{"compound": "CsNa2P", "space_group": "R3m", "method": "SevenNet-0 (machine-learned potential)", "shear modulus (VRH average) [GPa]": 9.29, "Young's modulus (Voigt–Reuss–Hill average) [GPa]": 22.67, "elastic constant C11 [GPa]": 45.28, "elastic constant C12 [GPa]": 13.85, "elastic constant C13 [GPa]": 4.43, "elastic constant C33 [GPa]": 12.51}
{"compound": "WPt5", "space_group": "P4/mmm", "method": "PET-OMat-S (machine-learned potential)", "shear modulus (VRH average) [GPa]": 80.27, "Young's modulus (Voigt–Reuss–Hill average) [GPa]": 217.5, "elastic constant C11 [GPa]": 398.5, "elastic constant C12 [GPa]": 139.0, "elastic constant C13 [GPa]": 208.7, "elastic constant C33 [GPa]": 332.9}
{"compound": "Ta8In", "space_group": "I4/mmm", "method": "PET-OMat-S (machine-learned potential)", "remark": "doubtful: the cell is unstable against strain in DFT", "shear modulus (VRH average) [GPa]": 56.35, "Young's modulus (Voigt–Reuss–Hill average) [GPa]": 152.1, "elastic constant C11 [GPa]": 211.1, "elastic constant C12 [GPa]": 155.1, "elastic constant C13 [GPa]": 139.9, "elastic constant C33 [GPa]": 220.6}
{"compound": "Au3Sn4", "space_group": "R-3m", "method": "SevenNet-l3i5 (machine-learned potential)", "shear modulus (VRH average) [GPa]": 6.67, "Young's modulus (Voigt–Reuss–Hill average) [GPa]": 19.28, "elastic constant C11 [GPa]": 67.10, "elastic constant C12 [GPa]": 54.05, "elastic constant C13 [GPa]": 55.29, "elastic constant C33 [GPa]": 64.28}
{"compound": "MnNiPt6", "space_group": "I4/mmm", "method": "MACE-MPA-0 (machine-learned potential)", "shear modulus (VRH average) [GPa]": 77.71, "Young's modulus (Voigt–Reuss–Hill average) [GPa]": 210.7, "elastic constant C11 [GPa]": 315.1, "elastic constant C12 [GPa]": 221.1, "elastic constant C13 [GPa]": 201.4, "elastic constant C33 [GPa]": 311.3}
{"compound": "Ga2AlB2P5", "space_group": "R3m", "method": "PET-OMAD-S (machine-learned potential)", "shear modulus (VRH average) [GPa]": 57.77, "Young's modulus (Voigt–Reuss–Hill average) [GPa]": 145.7, "elastic constant C11 [GPa]": 176.7, "elastic constant C12 [GPa]": 59.35, "elastic constant C13 [GPa]": 52.60, "elastic constant C33 [GPa]": 236.3}
{"compound": "Pd3Au2Ga2", "space_group": "C2/m", "method": "PET-OMat-S (machine-learned potential)", "shear modulus (VRH average) [GPa]": 18.65, "Young's modulus (Voigt–Reuss–Hill average) [GPa]": 52.87, "Hill-averaged Poisson ratio": 0.417, "polycrystalline longitudinal sound velocity [km/s]": 3.289, "polycrystalline transverse sound velocity [km/s]": 1.240, "Debye characteristic temperature from elastic data [K]": 164.0}
{"compound": "Mo2P (dimolybdenum phosphide)", "space_group": "I4/mcm", "method": "PET-OMAD-S (machine-learned potential)", "shear modulus (VRH average) [GPa]": 96.16, "Young's modulus (Voigt–Reuss–Hill average) [GPa]": 256.1, "elastic constant C11 [GPa]": 440.1, "elastic constant C12 [GPa]": 211.4, "elastic constant C13 [GPa]": 182.3, "elastic constant C33 [GPa]": 304.9}
{"compound": "FeCu8", "space_group": "I4/mmm", "method": "EAM (force field)", "shear modulus (VRH average) [GPa]": 44.25, "Young's modulus (Voigt–Reuss–Hill average) [GPa]": 119.8, "elastic constant C11 [GPa]": 217.8, "elastic constant C12 [GPa]": 68.67, "elastic constant C13 [GPa]": 123.1, "elastic constant C33 [GPa]": 164.4}
{"compound": "Mn2Zr2CGe2", "space_group": "I4/mmm", "method": "SevenNet-l3i5 (machine-learned potential)", "shear modulus (VRH average) [GPa]": 44.72, "Young's modulus (Voigt–Reuss–Hill average) [GPa]": 117.5, "elastic constant C11 [GPa]": 152.2, "elastic constant C12 [GPa]": 57.79, "elastic constant C13 [GPa]": 85.42, "elastic constant C33 [GPa]": 211.4}
{"compound": "VPd3", "space_group": "P63/mmc", "method": "MACE-MPA-0 (machine-learned potential)", "shear modulus (VRH average) [GPa]": 54.40, "Young's modulus (Voigt–Reuss–Hill average) [GPa]": 146.4, "elastic constant C11 [GPa]": 274.9, "elastic constant C12 [GPa]": 127.9, "elastic constant C13 [GPa]": 95.10, "elastic constant C33 [GPa]": 245.0, "observed": "VPd3 (I4/mmm): shear modulus 75.5 GPa (ultrasonic sound velocities at 10 MHz)"}
{"compound": "La2S2Te", "space_group": "R3m", "method": "rev-vdW-DF2", "shear modulus (VRH average) [GPa]": 11.36, "Young's modulus (Voigt–Reuss–Hill average) [GPa]": 30.30, "elastic constant C11 [GPa]": 70.72, "elastic constant C12 [GPa]": 26.29, "elastic constant C13 [GPa]": 22.72}
{"compound": "CdHgZn4Se6", "space_group": "P3m1", "method": "Stillinger-Weber (force field)", "shear modulus (VRH average) [GPa]": 27.06, "Young's modulus (Voigt–Reuss–Hill average) [GPa]": 70.81, "elastic constant C11 [GPa]": 109.1, "elastic constant C12 [GPa]": 46.65, "elastic constant C13 [GPa]": 38.04, "elastic constant C33 [GPa]": 93.85}
{"compound": "PbNbNO2", "space_group": "P4/mmm", "method": "CHGNet 0.3.0 (machine-learned potential)", "shear modulus (VRH average) [GPa]": 59.13, "Young's modulus (Voigt–Reuss–Hill average) [GPa]": 159.2, "elastic constant C11 [GPa]": 276.3, "elastic constant C12 [GPa]": 95.60, "elastic constant C13 [GPa]": 127.9, "elastic constant C33 [GPa]": 308.3}
{"compound": "Ir4Pt6Ni2CuAu3", "space_group": "P1", "method": "MACE-MPA-0 (machine-learned potential)", "shear modulus (VRH average) [GPa]": 62.77, "Young's modulus (Voigt–Reuss–Hill average) [GPa]": 172.2, "Hill-averaged Poisson ratio": 0.372, "polycrystalline longitudinal sound velocity [km/s]": 4.060, "polycrystalline transverse sound velocity [km/s]": 1.833, "Debye characteristic temperature from elastic data [K]": 249.2}
{"compound": "InB4P2As3", "space_group": "Imm2", "method": "PET-MAD-S 1.6 (machine-learned potential)", "shear modulus (VRH average) [GPa]": 91.11, "Young's modulus (Voigt–Reuss–Hill average) [GPa]": 218.5, "Hill-averaged Poisson ratio": 0.199, "HV (empirical estimate) [GPa]": 13.76, "polycrystalline longitudinal sound velocity [km/s]": 7.002, "polycrystalline transverse sound velocity [km/s]": 4.291}
{"compound": "PbMgSn2S4", "space_group": "Cmmm", "system": "on the lattice of PbMgSn2Se4", "method": "PBEsol", "shear modulus (VRH average) [GPa]": 24.51, "Young's modulus (Voigt–Reuss–Hill average) [GPa]": 60.55, "Hill-averaged Poisson ratio": 0.235, "polycrystalline longitudinal sound velocity [km/s]": 3.809, "polycrystalline transverse sound velocity [km/s]": 2.241, "Debye characteristic temperature from elastic data [K]": 251.5}
{"compound": "Cd3PbS4", "space_group": "Pm-3m", "method": "PET-MAD-S 1.6 (machine-learned potential)", "shear modulus (VRH average) [GPa]": 31.82, "Young's modulus (Voigt–Reuss–Hill average) [GPa]": 82.22, "elastic constant C11 [GPa]": 120.2, "elastic constant C12 [GPa]": 38.62, "elastic constant C44 [GPa]": 26.92, "Hill-averaged Poisson ratio": 0.292}
{"compound": "SbNO", "space_group": "I212121", "method": "r2SCAN", "shear modulus (VRH average) [GPa]": 11.54, "Young's modulus (Voigt–Reuss–Hill average) [GPa]": 29.79, "Hill-averaged Poisson ratio": 0.291, "polycrystalline longitudinal sound velocity [km/s]": 3.053, "polycrystalline transverse sound velocity [km/s]": 1.658}
{"compound": "FeCo6Pd", "space_group": "Pmm2", "method": "EAM (force field)", "shear modulus (VRH average) [GPa]": 55.53, "Young's modulus (Voigt–Reuss–Hill average) [GPa]": 150.4, "Hill-averaged Poisson ratio": 0.355, "polycrystalline longitudinal sound velocity [km/s]": 5.192, "polycrystalline transverse sound velocity [km/s]": 2.464, "Debye characteristic temperature from elastic data [K]": 363.5}
{"compound": "HgScAlSe2Te2", "space_group": "C2", "method": "MACE-MPA-0+D3(BJ) (machine-learned potential)", "shear modulus (VRH average) [GPa]": 12.26, "Young's modulus (Voigt–Reuss–Hill average) [GPa]": 32.06, "Hill-averaged Poisson ratio": 0.307, "polycrystalline longitudinal sound velocity [km/s]": 2.857, "polycrystalline transverse sound velocity [km/s]": 1.507, "Debye characteristic temperature from elastic data [K]": 161.2}
{"compound": "TiRhCoGa", "space_group": "F-43m", "method": "PET-OMat-S (machine-learned potential)", "shear modulus (VRH average) [GPa]": 57.91, "Young's modulus (Voigt–Reuss–Hill average) [GPa]": 157.2, "highest zone-center phonon frequency of the computed cell [cm-1]": 267.9, "Hill-averaged Poisson ratio": 0.357, "polycrystalline longitudinal sound velocity [km/s]": 5.511, "polycrystalline transverse sound velocity [km/s]": 2.600}
{"compound": "Co3Ni8", "space_group": "C2/m", "method": "EAM (force field)", "shear modulus (VRH average) [GPa]": 79.23, "Young's modulus (Voigt–Reuss–Hill average) [GPa]": 207.2, "Hill-averaged Poisson ratio": 0.308, "polycrystalline longitudinal sound velocity [km/s]": 5.664, "polycrystalline transverse sound velocity [km/s]": 2.984, "Debye characteristic temperature from elastic data [K]": 447.1}
{"compound": "Mg2CuAlTe4", "space_group": "I-42m", "method": "PET-OMat-S (machine-learned potential)", "shear modulus (VRH average) [GPa]": 16.93, "Young's modulus (Voigt–Reuss–Hill average) [GPa]": 44.58, "elastic constant C11 [GPa]": 54.49, "elastic constant C12 [GPa]": 31.67, "elastic constant C13 [GPa]": 33.92, "elastic constant C33 [GPa]": 57.17}
{"compound": "YSe (yttrium monoselenide)", "space_group": "Fm-3m", "system": "on the lattice of YS", "method": "PET-OMat-S (machine-learned potential)", "shear modulus (VRH average) [GPa]": 29.12, "Young's modulus (Voigt–Reuss–Hill average) [GPa]": 81.37, "elastic constant C11 [GPa]": 322.3, "elastic constant C12 [GPa]": 36.94, "elastic constant C44 [GPa]": 0.52, "Hill-averaged Poisson ratio": 0.397}
{"compound": "Ba2ScS4", "space_group": "I4/mmm", "method": "SevenNet-l3i5 (machine-learned potential)", "shear modulus (VRH average) [GPa]": 17.54, "Young's modulus (Voigt–Reuss–Hill average) [GPa]": 46.94, "elastic constant C11 [GPa]": 88.03, "elastic constant C12 [GPa]": 22.28, "elastic constant C13 [GPa]": 30.14, "elastic constant C33 [GPa]": 95.62}
{"compound": "Pb2HgSSe2", "space_group": "Cmc21", "method": "SevenNet-l3i5 (machine-learned potential)", "shear modulus (VRH average) [GPa]": 11.78, "Young's modulus (Voigt–Reuss–Hill average) [GPa]": 29.58, "Hill-averaged Poisson ratio": 0.256, "polycrystalline longitudinal sound velocity [km/s]": 2.160, "polycrystalline transverse sound velocity [km/s]": 1.237, "Debye characteristic temperature from elastic data [K]": 133.3}
{"compound": "BaSr2Li4", "space_group": "Immm", "method": "PET-OMat-S (machine-learned potential)", "shear modulus (VRH average) [GPa]": 5.32, "Young's modulus (Voigt–Reuss–Hill average) [GPa]": 13.66, "Hill-averaged Poisson ratio": 0.284, "polycrystalline longitudinal sound velocity [km/s]": 2.890, "polycrystalline transverse sound velocity [km/s]": 1.587, "Debye characteristic temperature from elastic data [K]": 156.3}
{"compound": "AgAu5P", "space_group": "P4/mmm", "method": "PET-OMat-S (machine-learned potential)", "shear modulus (VRH average) [GPa]": 15.81, "Young's modulus (Voigt–Reuss–Hill average) [GPa]": 45.28, "elastic constant C11 [GPa]": 128.8, "elastic constant C12 [GPa]": 101.4, "elastic constant C13 [GPa]": 101.3, "elastic constant C33 [GPa]": 136.5}
{"compound": "NS2", "space_group": "Im-3", "method": "MACE-MPA-0+D3(BJ) (machine-learned potential)", "shear modulus (VRH average) [GPa]": 8.13, "Young's modulus (Voigt–Reuss–Hill average) [GPa]": 21.35, "elastic constant C11 [GPa]": 39.46, "elastic constant C12 [GPa]": 8.75, "elastic constant C44 [GPa]": 5.16, "Hill-averaged Poisson ratio": 0.313}
{"compound": "LaPt2Zn3", "space_group": "P6/mmm", "method": "PET-OMat-S (machine-learned potential)", "shear modulus (VRH average) [GPa]": 41.40, "Young's modulus (Voigt–Reuss–Hill average) [GPa]": 109.7, "elastic constant C11 [GPa]": 150.7, "elastic constant C12 [GPa]": 65.25, "elastic constant C13 [GPa]": 80.40, "elastic constant C33 [GPa]": 194.3}
{"compound": "Ga2Si2Se7", "space_group": "C2/m", "method": "r2SCAN", "shear modulus (VRH average) [GPa]": 19.88, "Young's modulus (Voigt–Reuss–Hill average) [GPa]": 51.83, "Hill-averaged Poisson ratio": 0.303, "polycrystalline longitudinal sound velocity [km/s]": 4.002, "polycrystalline transverse sound velocity [km/s]": 2.126}